First-principles data

According to SCAN, CdZnSe2 [P3m1] (remark: doubtful: it includes the strain energy of another functional's geometry) has an enthalpy of formation of -0.7 eV atom⁻¹.
According to r²SCAN, a freestanding sheet of SnBi2Te4 (remark: doubtful: it includes the strain energy of another functional's geometry) has an enthalpy of formation of -0.2 eV atom⁻¹.
At the GGA-PBE level, Fe2MnNi [P2/m] (remark: not the ground state) shows an enthalpy of formation of 0.1 eV atom⁻¹.
According to r²SCAN+D3(BJ), rhombohedral In2NI [R3m, #160] (remark: doubtful: it includes the strain energy of another functional's geometry) has an enthalpy of formation of 0.0 eV atom⁻¹.
According to PET-MAD-S 1.6 (machine-learned potential), orthorhombic ordered Cd0.5Hg0.5S0.5Te0.5 [Pmm2, #25] has an enthalpy of formation of -0.5 eV atom⁻¹.
According to GGA-PBE, CoIr [P-3m1] (remark: doubtful: it includes the strain energy of another functional's geometry) has an enthalpy of formation of 0.1 eV atom⁻¹.
According to GGA-PBE, monoclinic Sc2AlN3 [C2/m, #12] has an enthalpy of formation of -1.6 eV atom⁻¹.
At the GGA-PBEsol level, trigonal SnGe2Se3 [P3m1, #156] shows an enthalpy of formation of -0.3 eV atom⁻¹.
According to LDA, tetragonal Au3In4 [I4/mmm, #139] has an enthalpy of formation of -0.1 eV atom⁻¹.
According to GGA-PBE, orthorhombic GeWO5 [Amm2, #38] has an enthalpy of formation of -1.7 eV atom⁻¹.
According to r²SCAN, orthorhombic Zn3Cd3STe5 [Pmmm, #47] (remark: doubtful: it includes the strain energy of another functional's geometry) has an enthalpy of formation of -0.3 eV atom⁻¹.
According to SevenNet-0 (machine-learned potential), B2 NiZr has an enthalpy of formation of -0.3 eV atom⁻¹. As measured, NiZr (Cmcm) has a formation enthalpy of -101 kJ/mol (give or take 0.016, by direct synthesis calorimetry).
According to GGA-PBEsol, K4PtPdF12 [R-3m] (remark: doubtful: it includes the strain energy of another functional's geometry) has an enthalpy of formation of -2.1 eV atom⁻¹.
At the r²SCAN level, cubic CuIn [Pm-3m, #221] shows an enthalpy of formation of 0.1 eV atom⁻¹.
According to GGA-PBEsol, monoclinic ordered AgCl0.8Br0.2 [C2/m, #12] has an enthalpy of formation of -0.4 eV atom⁻¹.
According to GGA-PBE, cubic Ga2Pb [Fd-3m, #227] has an enthalpy of formation of 0.0 eV atom⁻¹.